{"formula": "baddeleyite-type HfO₂", "xc": "HSE", "theoretical band-gap energy [eV]": 5.62, "expt.": "band gap 5.9 eV"}